| compound | space group | system | method | remark | result | measured |
|---|---|---|---|---|---|---|
| ordered MnSe$_{0.5}$Te$_{0.5}$ | #10 | +3% uniaxial strain along [001] | r²SCAN | - | highest spin magnetic moment among all atomic sites 4.398 μ_B; elastic strain energy 5.923 meV/atom; σ (uniaxial, tension positive) 2.648 GPa | - |
| hafnium germanate | #31 | -0.8% biaxial strain in the (001) plane | GGA-PBEsol | - | elastic strain energy 0.872 meV/atom; mean biaxial stress (tension positive) -0.899 GPa | - |
| θ-Al2O3 | C2/m | - | HSE06@PBE | - | calculated band-gap energy 6.29 eV | band gap = 7.4 eV (θ) |
| ordered Zr$_{0.5}$Ti$_{0.5}$Ge | #166 | +0.8% uniaxial strain along [0001] | GGA-PBE | - | electronic DOS in a window of about ±0.2 eV centered on the Fermi energy 0.280 states/eV per atom; elastic strain energy 0.142 meV/atom; σ (uniaxial, tension positive) 0.321 GPa | - |
| ordered Hf$_{0.5}$Zr$_{0.5}$N | #187 | -1.6% uniaxial strain along [1-100] | PET-OMat-S (machine-learned potential) | - | elastic strain energy 3.904 meV/atom; σ (uniaxial, tension positive) -6.482 GPa | - |
| MgTiO3 | Pm-3m | - | GGA-PBEsol | - | heat of formation -2.58 eV atom⁻¹ | MgTiO3 (R-3): formation enthalpy = -1570 kJ/mol, or -3.26 eV/atom (298 K, Kubaschewski's thermochemical tables) |
| Al$_3$NPAs | #156 | +2.4% uniaxial strain along [0001], other dimensions held | HSE | - | calculated band-gap energy 0.00 eV | - |
| Mo$_2$NbSe$_4$ | #12 | +1% uniaxial strain along [001] | GGA-PBE | - | electronic DOS in a window of about ±0.2 eV centered on the Fermi energy 0.607 states/eV per atom; elastic strain energy 0.611 meV/atom; σ (uniaxial, tension positive) 1.154 GPa | - |
| ordered W$_{0.25}$Mo$_{0.75}$S$_2$ | #187 | - | rVV10 | - | min. optical phonon freq. at Γ (imag. as negative) 18.49 cm^-1 | - |
| ordered Ta$_{1.5}$Nb$_{0.5}$O$_5$ | #99 | - | GGA-PBEsol | - | calculated band-gap energy 1.25 eV | - |
| KCNSe | Pbcm | - | vdW-DF | - | calculated minimum direct energy gap 3.631 eV | - |
| boron nitride | - | 2D form, +2.4% uniaxial strain along a shortest lattice vector | non-SCC DFTB+LJ (tight binding) | - | calculated band-gap energy 3.90 eV | - |
| Cd2TeSe | P-4m2 | -3.6% biaxial strain in the (110) plane | mBJ | - | CBM effective mass 0.15 m₀ | - |
| SnCuAg$_2$ | #156 | at 2.5 GPa | GGA-PBEsol | - | electronic DOS in a window of about ±0.2 eV centered on the Fermi energy 0.337 states/eV per atom | - |
| EuPt2CP | Cmcm | - | PBE+U | - | highest spin magnetic moment among all atomic sites 6.660 μ_B | - |
| NiBN$_2$ | #187 | - | DFT-LDA | doubtful | Fermi-surface average of v$_F$ 3.768 10⁵ m/s | - |
| Ba2TiSnO6 | Fm-3m | - | r²SCANh | - | calculated band-gap energy 4.50 eV | - |
| aluminum nitride | - | on the lattice of GaN | HSE | - | calculated band-gap energy 4.97 eV | unstrained AlN (2H, P63mc): band gap = 6.2 eV (300 K) |
| Ti3Mo3C4Si2 | P3m1 | - | SevenNet-l3i5 (machine-learned potential) | without LO-TO splitting | highest optical phonon frequency at Γ 646 cm^-1 | - |
| CuSn4 | Ccce | +1.5% biaxial strain in the (010) plane | GGA-PBEsol | - | lattice parameter a 6.383 Å; unit-cell edge length c 6.374 Å | - |
| ordered Ge$_{0.5}$Si$_{0.5}$O$_2$ | #216 | - | MACE-MPA-0 (machine-learned potential) | - | average volume per atom 19.2 Å³ per atom | - |
| ordered Cd$_{0.75}$Zn$_{0.25}$S | #215 | -0.5% biaxial strain in the (001) plane | PET-OMat-S (machine-learned potential) | - | min. optical phonon freq. at Γ (imag. as negative) 55.77 cm^-1 | - |
| Ni$_5$Pt$_2$Fe$_3$ | #12 | - | EAM (force field) | - | polycrystalline shear modulus in the Voigt-Reuss-Hill approximation 56.65 GPa; aggregate Young's modulus Y (VRH) 153.6 GPa; VRH Poisson's ratio 0.356; longitudinal wave velocity of the polycrystalline aggregate 4.542 km s⁻¹; S-wave velocity of the polycrystalline material 2.148 km s⁻¹; Debye temperature (elastic) 318.7 K | - |
| Sn$_2$CdAu | #187 | - | SevenNet-l3i5 (machine-learned potential) | - | bulk modulus 51 GPa | - |
| TaMoSe4 | - | sheet, +1.5% uniaxial strain in its plane, at right angles to a shortest lattice vector | GGA-PBE | without LO-TO splitting | highest optical phonon frequency at Γ 298 cm^-1 | - |
| InGaAlN3 | P3m1 | -0.75% biaxial strain in the (0001) plane | DFT-LDA | - | directional harmonic mean hole mass ⟨1/m$_h$*⟩⁻¹ 0.387 m₀ | - |
| B$_2$AlAsSb$_2$ | #156 | - | MACE-MPA-0 (machine-learned potential) | - | average volume per atom 20.1 Å³ per atom | - |
| galena (lead(II) sulfide) | #225 | - | mBJ | - | calculated band-gap energy 1.21 eV | band gap = 0.4 eV (galena) |
| SnSi7 | P-43m | +1% biaxial strain in the (001) plane | DFT-LDA | without LO-TO splitting | highest optical phonon frequency at Γ 480 cm^-1 | - |
| MoWO5 | Cmmm | - | GGA-PBEsol | - | density 4.850 g/cm^3; average nearest-neighbour interatomic distance 1.860 Å; lattice parameter a 7.384 Å; cell length b 9.027 Å; unit-cell edge length c 7.391 Å | - |
| ScVSe2Te2 | P-6m2, hexagonal | - | rSCAN | - | electronic DOS in a window of about ±0.2 eV centered on the Fermi energy 0.406 states/eV per atom; spin polarisation in the vicinity of the Fermi level 22.47 %; highest spin magnetic moment among all atomic sites 1.214 μ_B | - |
| ordered Sn$_{0.5}$Ge$_{0.5}$Te | #8 | - | r²SCAN+rVV10 | - | average volume per atom 29.6 Å³ per atom | - |